Calculated properties

According to LDA, LaNbO$_{6}$Sr$_{2}$ (space group Pmm2) has an electron effective mass of 0.54 electron masses.
According to r2SCAN+rVV10, black As (pressure: 2 GPa) (remark: doubtful: it relaxed to a cell whose proportions differ from the given one's by over 8%; without LO-TO splitting) has a highest zone-center phonon of 272 cm⁻¹. Experimentally, As (Cmce) at ambient pressure has a highest zone-centre phonon of 254.5 cm⁻¹ (295 K, Raman).
At the PBE+D3(BJ) level, NbPtSe2Te2 (space group P2/m) shows a mean distance from the Nb site to its 6 nearest neighbours of 2.664 Å.
According to PET-MAD-S 1.6+D3(BJ) (machine-learned potential), Bi2Sb2Se3Te3 (space group Cm) (at 3 GPa) has a volume of 28.7 Å³ per atom.
At the PBE0 level, ordered Ge$_{0.625}$Sn$_{0.375}$ (space group P3m1) (uniaxial [0001] strain of -3.6%) (remark: doubtful: the step to a band edge, which was taken from another method's bands, may not hold here) shows a calculated band gap of 0.28 eV.
At the PBEsol level, Os2Si3 (space group Pbcn) (-1.5% biaxial strain in the (001) plane) shows a volume of 13.7 Å³ per atom. As measured, unstrained Os2Si3 (Pbcn) has a volume of 13.74 Å³/atom (diffraction).
According to r2SCAN+D3(BJ), GaIn$_{3}$SSe$_{3}$ (space group P3m1) (biaxial ε$_{∥}$ = -0.8%, (0001) plane) has a calculated smallest direct gap of 0.970 eV.
According to PBE, A15 GaV$_{3}$ (pressure: 8 GPa) has a volume of 13.1 Å³ per atom.
According to PBE, Al$_{2}$BiP (space group R3m) (remark: doubtful) has a density of states within about 0.2 eV of the Fermi level of 0.047 states/eV per atom.
According to LAK, C$_{3}$N$_{4}$Ti$_{7}$ (space group I4mm) has a volume of 10.0 Å³ per atom.
According to PBEsol, Cr3RuAs4 (space group P2/m) has a volume of 15.5 Å³ per atom.
According to rev-vdW-DF2, Ge$_{2}$SbScSe$_{5}$ (space group P3m1) has a volume of 24.1 Å³ per atom.
At the PBEsol level, HfZrC2 (space group R-3m) (+2.25% shear strain between [1-100] and [11-20]) shows a mean distance to the nearest neighbour of 2.298 Å, a shortest distance from C to its first shell of neighbours of 2.293 Å and a longest distance from C to its first shell of neighbours of 2.346 Å.
At the optB88-vdW level, HfO$_{4}$S$_{4}$W$_{3}$ (space group Cmmm) (biaxial ε$_{∥}$ = +0.75%, (001) plane) shows a density of states within about 0.4 eV of the Fermi level of 0.398 states/eV per atom.
At the PBEsol level, CoNiO$_{2}$ (space group R$\bar{3}$m) (fixed PtCoO$_{2}$ cell) shows a mean Fermi velocity of 1.548 10⁵ m/s and a largest spin moment on one atom of 0.520 μB.
According to PBEsol, AsGaInN (space group R3m) (biaxial ε$_{∥}$ = +2%, (11$\bar{2}$0) plane) has a strain normal to the (11-20) plane of -2.574 %.
At the RPBE level, SnPbSi2Ge4 (space group Fmm2) (-4.5% biaxial strain in the (001) plane) shows a density of states within about 0.2 eV of the Fermi level of 0.073 states/eV per atom.
According to MACE-MPA-0 (machine-learned potential), IrRe$_{3}$ (space group I4/mmm) (biaxial ε$_{∥}$ = -1%, (001) plane) has an energy relative to the unstrained cell of 5.696 meV/atom and a mean in-plane stress, positive in tension of -6.277 GPa.
According to PET-OMat-S (machine-learned potential), rhombohedral Ba$_{2}$BiO$_{6}$Ta (uniaxial [0001] strain of +1%) has an energy relative to the unstrained cell of 0.571 meV/atom and a uniaxial stress, positive in tension of 1.144 GPa.
According to PBE, Cr$_{2}$P$_{4}$PdRu (space group P$\bar{3}$m1) (+2.4% (0001) biaxial strain, out-of-plane dimension fixed) has a density of states within about 0.2 eV of the Fermi level of 0.598 states/eV per atom, an energy relative to the unstrained cell of 16.25 meV/atom and a mean in-plane stress, positive in tension of 7.688 GPa.
At the PBEsol level, Ag2InSn (space group P3m1) shows a lattice constant a of 3.260 Å, a lattice constant c of 18.15 Å, a density of 8.934 g/cm³, a mean distance to the nearest neighbour of 2.894 Å, a shortest distance from Sn to its first shell of neighbours of 2.923 Å and a longest distance from Sn to its first shell of neighbours of 3.260 Å.
At the rSCAN level, PbSi4C3Ge2 (space group P3m1) (remark: doubtful: it includes the strain energy of another functional's geometry) shows a formation energy of 0.15 eV per atom.
At the PBE level, GePd$_{2}$Pt$_{2}$Si (space group Cm) (uniaxial [010] strain of +2.4%) shows a calculated band gap of 0.00 eV.
According to PET-MAD-S 1.6 (machine-learned potential), AlAs$_{4}$GaIn$_{2}$ (space group Cm) has a volume of 25.5 Å³ per atom.
According to PBEsol, L11 CoPt (space group R-3m) has a formation energy of -0.02 eV per atom. Measurements on CoPt (P4/mmm) find a formation enthalpy of -0.139 eV/atom (ordered).
According to LDA, AsO$_{6}$PbSb (space group P$\bar{3}$1c) (biaxial ε$_{∥}$ = -1.2%, (0001) plane) has an electron effective mass of 0.35 electron masses.
According to PBE, YScTa2O8 (space group P2) (+1.6% uniaxial strain along [010]) (remark: doubtful) has a hole mass (harmonic mean over directions) of 3.040 m_e.
According to PBEsol, CdSeTe$_{5}$Zn$_{5}$ (space group P3m1) has a volume of 27.9 Å³ per atom.
According to PBE, HfO$_{3}$Pb (space group Pm$\bar{3}$m) (fixed PbTiO$_{3}$ cell) has an electron effective mass of 0.25 electron masses.
According to PET-OMat-S (machine-learned potential), Al$_{2}$CoTi (space group Pmn2$_{1}$) (remark: without LO-TO splitting) has a highest zone-center phonon of 394 cm⁻¹.
At the PBE level, Cu3Bi3Sn2 (space group P4mm) shows a formation energy of 0.21 eV per atom.
According to PBEsol, InGaPAs (space group Pm) has a calculated band gap of 0.26 eV.